At the DFT-PBEsol level, MoTaHf2Si2 (space group Pmc2_1, orthorhombic) shows a DOS near E_F (about ±0.4 eV) of 0.307 states/eV per atom. At the vdW-DF-cx level, ZnCa3(010) (space group Pnma, orthorhombic) (9.9 Å thin film) shows a WF of 1.40 eV. At the DFT-r2SCAN level, Ti3Se4 (space group P6_3/m, hexagonal) shows a unit cell dimension a of 9.895 angstrom and a lattice parameter c of 3.577 angstrom. According to DFT-r2SCAN, the (010) surface of InAuZrTe3 (space group Cmcm) (22.4 Å film) has a DOS near E_F (about ±0.2 eV) of 0.118 states/eV per atom. At the DFT-PBEsol level, the (001) surface of CuWO4 (space group P21/c) (7.9 Å film) (remark: not the ground state) shows a surface energy σ of 0.76 J m⁻². At the DFT-r2SCAN level, neutral antisite zirconium on the germanium sublattice (ZrGe) in Zr5Ge3N (space group P6_3/mcm, hexagonal) (36-atom simulation cell) shows an average displacement of first-nearest-neighbor atoms away from the defect site of 0.008 angstrom and a largest host-atom relaxation distance of 0.162 angstrom. According to GAM, GaIrTiMg (space group F-43m, cubic) has a calculated band gap of 0.91 eV. At the DFT-r2SCAN level, Co3Ta2Si (space group P6_3/mmc, hexagonal) shows an enthalpy of formation of -0.41 eV per atom. At the MACE-MPA-0 (machine-learned potential) level, a zinc-for-indium substitution (ZnIn) in Ge2BiInTe5 (space group P3m1, trigonal) (site fraction 1/4) (remark: doubtful: it includes the strain energy of another functional's geometry) shows a substitution energy E_sub of 0.10 eV. At the MS-B86bl level, the (100) surface of Ir2Pt (space group I4/mmm) (6.8 Å film) shows a WF of 4.91 eV. According to HISS, neutral antisite tin on the germanium sublattice (SnGe) (site 3 of 3) in SnGe3S2Se2 (space group R3m, rhombohedral) (32-atom simulation cell) has a calculated occupied-unoccupied gap of 0.140 eV. At the DFT-HSE06 level, Al2MnMo3C2(11-20) (space group P3m1, trigonal) (5.9 Å thin film) shows a net spin moment of 0.38 Bohr magnetons per atom. According to DFT-PBEsol, a neutral Te vacancy in MgCd3Te4 (space group I-42m) (32-atom cell, from the pure elements) has a ΔE_f of 2.74 eV. At the DFT-PBEsol level, an arsenic-for-antimony substitution (AsSb) (site 1 of 2) in AlIn6P5Sb2 (space group P1, triclinic) (site fraction 1/4) shows a substitution energy E_sub of -0.43 eV. According to WC, HfPd4Zn5 (space group P4/mmm) (remark: doubtful: it includes the strain energy of another functional's geometry) has an enthalpy of formation of -0.49 eV per atom. According to DFT-r2SCAN, SnSiGe2(10-10) (space group P-3m1, trigonal) (3.6 Å thick hydrogen-passivated film) has an ionisation energy of 4.91 eV. According to r²SCAN-L, a nickel-for-cobalt substitution (NiCo) in PtCo2Fe (space group P4/mmm, tetragonal) (site fraction 1/16) has a DOS near E_F (about ±0.4 eV) of 0.861 states/eV per atom, a spin polarisation of the electronic states near the Fermi level of -54.61 %, a total spin moment m_s of the cell of 51.73 Bohr magnetons and a maximum local spin moment of 2.870 Bohr magnetons. According to DFT-r2SCAN, Zn2NiSc3(010) (space group Cmmm, orthorhombic) (13.7 Å thin film) has a calculated band gap of 0.00 eV. According to SevenNet-0 (machine-learned potential), rock-salt UAs has a volume per atom of 24.2 Å^3/atom. When it is measured, the volume is 23.96 Å³/atom (diffraction). According to HLE16, neutral antisite gallium on the ruthenium sublattice (GaRu) in GaRuF6 (space group R-3, rhombohedral) (32-atom simulation cell) has a total spin moment m_s of the cell of 3 Bohr magnetons and a maximum local spin moment of 0.949 Bohr magnetons. According to HSEsol, Rh3V2(001) (space group Immm, orthorhombic) (6.9 Å thin film) has a DOS near E_F (about ±0.2 eV) of 0.910 states/eV per atom. According to DFT-r2SCAN, the (001) surface of Sr3Pt4Ge2 (space group C2/m) (8.5 Å film) has an average nearest-neighbor distance ⟨d_NN⟩ of 2.646 angstrom, a slab thickness d between the centres of the outermost atoms of 6.084 angstrom and a shortest interatomic distance of 2.387 angstrom. According to DFT-r2SCAN, In8Ag3Au(111) (space group Pm-3m, cubic) (3.8 Å thin film) (remark: doubtful) has a DOS near E_F (about ±0.2 eV) of 0.544 states/eV per atom. At the PET-MAD-S 1.6+D3(BJ) (machine-learned potential) level, YGaSc4Al4N10 (space group C2) shows a transverse wave speed c_T in a polycrystalline solid of 5.676 km/s and an elastic Debye temperature θ_D of 863.2 K.